Calculations on triclinic Mo3Se2S4 (#1) with PBE+D3(BJ) yield a hole mass (harmonic mean over directions) of 0.776 m_e and an energy of mixing from MoSe2 and MoS2 in the R3m structure of -0.586 meV/atom.
With PBE+D3(BJ), we obtain for a P_Ni^{×} center in monoclinic NiPS3 (#12) (30-atom cell, from the pure elements) a formation energy of 1.73 eV.
Calculations on a (10-10)-oriented film of Ag (about 7 Å thick, with Al for the outermost Ag) with WC yield a work function of 4.54 eV.
With rev-vdW-DF2, we obtain for a free-standing 2D crystal of hexagonal BP (#194) (5 layers) an electron affinity of 5.31 eV.
With PBEsol, we obtain for a (010)-oriented surface of orthorhombic HfGeO4 (#65) (6.7 Å film) (remark: doubtful: it includes the strain energy of another functional's geometry) a surface energy of 1.04 J/m2.
When the (110) surface of GaP (F-43m) is measured, the electron affinity is 3.74 eV ((110) face, photoemission ionisation energy less the band gap). Calculations on the (110) surface of zinc-blende GaP (F-43m) (5.8 Å film) with SCAN yield an electron affinity of 5.06 eV.
With PET-OMAD-S (machine-learned potential), we obtain for an As_Si center (next to 2 Ge and 2 Si) in tetragonal ordered Si0.75Ge0.25 (#115) (1 in 24) a substitution energy of 0.40 eV.
With PBEsol, we obtain for a (11-20)-oriented surface of rhombohedral LaAlO3 (8.0 Å film) a mean distance to the nearest neighbour of 1.959 Å, a distance between the film's outermost nuclei of 7.335 Å and a shortest distance between two atoms of 1.821 Å.
With HSE06@PBE, we obtain for a free-standing 2D crystal of brucite MgH2O2 (5 layers) an electron affinity of 0.85 eV.
With r2SCAN+D4, we obtain for a (100)-oriented surface of cotunnite-type CaH2 (5.9 Å film) an electron affinity of 2.07 eV.
Calculations on a N_S center (site 4 of 4) in triclinic MoReS2Se2 (#1) (1 in 8) with PBE+D3(BJ) yield a density of states within about 0.4 eV of the Fermi level of 0.351 states/eV per atom.
Calculations on a free-standing 2D crystal of ordered PbS0.5Se0.5 with HSE06 yield a calculated band gap of 1.86 eV.
In the lab, NbNO (P21/c) shows a volume of 10.65 Å³/atom (diffraction). Calculations on NbNO (I41md) with PBEsol yield a volume of 13.0 Å³/atom.
Calculations on a free-standing 2D crystal of monoclinic YCl3 (#12) (1 layer) with LDA yield an electron affinity of 3.83 eV.
Calculations on a (11-20)-oriented surface of rhombohedral PbSnSTe (#160) (8.6 Å film) with PET-MAD-S 1.6 (machine-learned potential) yield a surface energy of 0.18 J/m2.
With PBE+D3(BJ), we obtain for a sheet of TaSnS4 (P2/m) (1 layer) a formation energy of -0.71 eV/atom.
Calculations on a free-standing 2D crystal of trigonal ordered Hf0.75Zr0.25S2 (#164) (2 layers) with WC yield a hole mass (harmonic mean over directions) of 0.247 m_e.
With r2SCAN, we obtain for orthorhombic MgTaVO6 (#38) a formation energy of -2.74 eV/atom.
With rev-vdW-DF2, we obtain for a Hf_Ti^{×} center (site 1 of 2) in orthorhombic ordered Hf0.25Ti0.75N (#65) (32-atom cell) a density of states within about 0.4 eV of the Fermi level of 0.388 states/eV per atom.
Calculations on ilmenite CdSnO3 with PBEsol yield a highest zone-centre vibration of the computed cell of 595.9 cm⁻¹.
Calculations on a (010)-oriented surface of orthorhombic ordered Sn0.5Si0.5O2 (#65) (12.9 Å film) with PBE yield an electron affinity of 5.55 eV.
With PBEsol, we obtain for trigonal Zr5HfCN5 (#156) a lattice constant a of 3.229 Å and a lattice constant c of 15.78 Å.
Calculations on a V_As^{×} center in Nb2CAs MAX phase (32-atom cell) with PBEsol yield a density of states within about 0.4 eV of the Fermi level of 0.389 states/eV per atom.
With MACE-MPA-0 (machine-learned potential), we obtain for a (11-20)-oriented surface of rhombohedral In2Al5 (#166) (4.6 Å film) a surface energy of 0.57 J/m2.